We ran BLYP on Au3Ag9Sn4 (space group P3m1) (remark: doubtful: it includes the strain energy of another functional's geometry) and found that its enthalpy of formation is 0.17 eV/atom. We ran DFT (LDA) on trigonal BiCoRbCl6 (space group P312) (remark: doubtful: it includes the strain energy of another functional's geometry) and found that its enthalpy of formation is -1.22 eV/atom. We ran PET-OMat-S (machine-learned potential) on orthorhombic ordered Ta0.5Nb0.5Au (space group Cmm2) and found that its enthalpy of formation is -0.12 eV/atom. When Al2B4AsP3Sb2 (space group Cm) is calculated with DFT (PBEsol), the enthalpy of formation is 0.02 eV/atom. We ran DFT (r2SCAN) on monoclinic NbTiCN (space group C2/m) and found that its enthalpy of formation is -1.24 eV/atom. When orthorhombic WYN3 (space group Ama2) is calculated with PET-OMat-S+D3(BJ) (machine-learned potential), the enthalpy of formation is -1.11 eV/atom. When tetragonal BaGeAs2 (space group I-42d) is calculated with PBEsol+D3(BJ), the enthalpy of formation is -0.64 eV/atom. When hexagonal ScSH (space group P-6m2) is calculated with r2SCAN+D3(BJ)-ATM, the enthalpy of formation is -1.66 eV/atom. We ran hybrid DFT (HSE06) on orthorhombic Ga6In6As11P (space group Amm2) and found that its enthalpy of formation is -0.33 eV/atom. When YScPd2Ga2 (space group P-3m1) is calculated with PET-OMAD-S (machine-learned potential), the enthalpy of formation is -0.89 eV/atom. When orthorhombic Mg2EuSiGe (space group Cmcm) is calculated with DFT (PBEsol), the enthalpy of formation is -0.46 eV/atom. We ran DFT (r2SCAN) on orthorhombic Mg2Ba2AsPO (space group Cmcm) and found that its enthalpy of formation is -1.62 eV/atom. We ran SevenNet-l3i5 (machine-learned potential) on cubic IrNaK2H6 (space group Fm-3m) and found that its enthalpy of formation is -0.35 eV/atom. We ran AM05 on orthorhombic Zr4SiC2 (space group Cmcm) (remark: doubtful: it includes the strain energy of another functional's geometry) and found that its enthalpy of formation is -0.84 eV/atom. We ran hybrid DFT (HSE06) on BaAl2S4 (space group P4/nbm) and found that its enthalpy of formation is -1.67 eV/atom. When tetragonal Zn2Ni4Ti3Hf3 (space group I4/mmm) is calculated with DFT (PBEsol), the enthalpy of formation is -0.31 eV/atom. When Ti3Pt (space group Pm-3n) is calculated with MACE-MPA-0 (machine-learned potential), the enthalpy of formation is -0.67 eV/atom. When ZnAlNO (space group Pca21) is calculated with DFT (LDA), the enthalpy of formation is -1.75 eV/atom. When a two-dimensional (2D) nanosheet of rhombohedral MoCu2Cl6 (space group R3) (thickness 1 layer) is calculated with DFT (r2SCAN) (remark: doubtful: it includes the strain energy of another functional's geometry), the enthalpy of formation is -0.88 eV/atom. We ran r2SCAN+D3(BJ) on TaNi2Te2 (space group Pnma) and found that its enthalpy of formation is -0.38 eV/atom. When CoPd2NiGe8 (space group C2) is calculated with DFT (PBEsol), the enthalpy of formation is -0.24 eV/atom. We ran optB88-vdW on SrMgZnSb2O8 (space group P3) (remark: doubtful: it includes the strain energy of another functional's geometry) and found that its enthalpy of formation is -1.82 eV/atom. When monoclinic AlV2TaNb2 (space group C2/m) is calculated with DFT (r2SCAN), the enthalpy of formation is -0.10 eV/atom. Experiment gives Al3NiY (Pnma) a formation enthalpy of -299 kJ/mol (high-temperature direct synthesis calorimetry). When orthorhombic Al3NiY (space group Pnma) is calculated with DFT (LDA) (remark: doubtful: it includes the strain energy of another functional's geometry), the enthalpy of formation is -0.63 eV/atom. When tetragonal Ta4C5 (space group I4/m) is calculated with DFT (r2SCAN), the enthalpy of formation is -0.27 eV/atom. When orthorhombic SnCd2K2Rb2Si (space group Amm2) is calculated with PBEsol+D3, the enthalpy of formation is -0.10 eV/atom. We ran hybrid DFT (HSE06) on CrWB8 (space group Pmmm) and found that its enthalpy of formation is -0.10 eV/atom. When trigonal SnInSb (space group P3m1) is calculated with DFT (PBEsol), the enthalpy of formation is -0.01 eV/atom. We ran hybrid DFT (HSE06) on hexagonal Al3Co2RhHf3 (space group P-62m) (remark: doubtful: it includes the strain energy of another functional's geometry) and found that its enthalpy of formation is -0.58 eV/atom. When orthorhombic PdYMg (space group Pnma) is calculated with DFT (r2SCAN), the enthalpy of formation is -0.70 eV/atom. We ran DFT (PBEsol) on tetragonal ordered Hf0.75Zr0.25C (space group P4/mmm) and found that its enthalpy of formation is -0.99 eV/atom. We ran DFT (r2SCAN) on LaYInGa (space group F-43m) and found that its enthalpy of formation is -0.61 eV/atom.